Computed values

With r2SCAN+rVV10 on rescaled PBEsol geometries, we obtain for the (331) surface of Cu (Fm-3m) (stepped surface with (111) terraces, unreconstructed) (remark: not checked against measurements) an E_vac − EF of 4.52 eV. In experiments on Cu (fcc, Fm-3m), the work function is 4.65 eV (polycrystal, photoelectric).
Calculations on the (01-14) surface of Ru (P63/mmc) (stepped surface with (0001) terraces, unreconstructed) with GGA-PBEsol (remark: not checked against measurements) yield an E_vac − EF of 4.62 eV. Measurements on Ru (hcp, P63/mmc) find a work function of 4.52 eV (photoelectric).
With r2SCAN+rVV10//rev-vdW-DF2, we obtain for the (101) surface of Ni2Si (Pnma) (outer planes as cut: Ni/Ni/Ni/Si at depths of 0.0/0.1/0.4/0.7 Å, axes: 5.0 × 3.7 × 7.0 Å) (remark: not checked against measurements) an E_vac − EF of 4.53 eV. Experimentally, Ni2Si (Pnma) has a work function of 4.79 eV (polycrystal).
Calculations on the (012) surface of Rh2Si (Pnma) (outer planes as cut: Si/Rh/Rh/Rh2 at depths of 0.0/0.2/0.3/0.9 Å, axes: 5.5 × 3.9 × 7.4 Å) with optB88-vdW//rev-vdW-DF2 (remark: not checked against measurements) yield an E_vac − EF of 5.01 eV.
Calculations on the (112) surface of WSi2 (I4/mmm) (outer planes as cut: Si/W/Si/Si at depths of 0.0/0.7/1.3/2.0 Å, axes: 3.2 × 3.2 × 7.9 Å) with optB88-vdW//rev-vdW-DF2 (remark: not checked against measurements) yield an E_vac − EF of 4.91 eV. When WSi2 (I4/mmm) is measured, the work function is 4.7 eV (approximate mid-value of reported values).
With GGA-PBEsol, we obtain for the (320) surface of NiAl (Pm-3m) (unreconstructed stepped surface with (110) terraces, edge termination ranked second in stability by PBEsol at midpoint chemical potentials, minimum coordination number 8 (on Ni), Al-deficient by 0.5 atoms per period vs. bulk and terraces) (remark: not checked against measurements) an E_vac − EF of 4.69 eV. In experiments on NiAl (Pm-3m), the work function is 4.8 eV (single crystal, (110) face).
Calculations on the (111) surface of TiSi2 (Fddd) (outer planes as cut: Si/Si/Si/Si at depths of 0.0/0.9/1.2/2.2 Å, axes: 4.8 × 8.3 × 8.5 Å) with RPBE//rev-vdW-DF2 (remark: not checked against measurements) yield an E_vac − EF of 4.41 eV. Experiment gives TiSi2 (Fddd) a work function of 3.95 eV.
With r2SCAN+rVV10 on rescaled PBEsol geometries, we obtain for the (112) surface of Ir (Fm-3m) (stepped surface with (111) terraces, unreconstructed) (remark: not checked against measurements) an E_vac − EF of 5.38 eV. Experiment gives Ir (fcc (A1), Fm-3m) a work function of 5.4 eV.
Calculations on the (301) surface of CoSi (P213) (outer planes as cut: Co/Si/Si/Si2 at depths of 0.0/0.3/0.4/0.6 Å) with rev-vdW-DF2 (remark: not checked against measurements) yield an E_vac − EF of 4.78 eV. In the lab, CoSi (P213) shows a work function of 4.87 eV (polycrystal).
With r2SCAN+rVV10//rev-vdW-DF2, we obtain for the (001) surface of Al3Ta (I4/mmm) (outer planes as cut: AlTa/Al2/AlTa/Al2 at depths of 0.0/2.1/4.3/6.4 Å, axes: 3.8 × 3.8 × 8.6 Å) (remark: not checked against measurements) an E_vac − EF of 4.52 eV. Measurements on Al3Ta (phase not stated) find a work function of 3 eV (1500 K, approximate).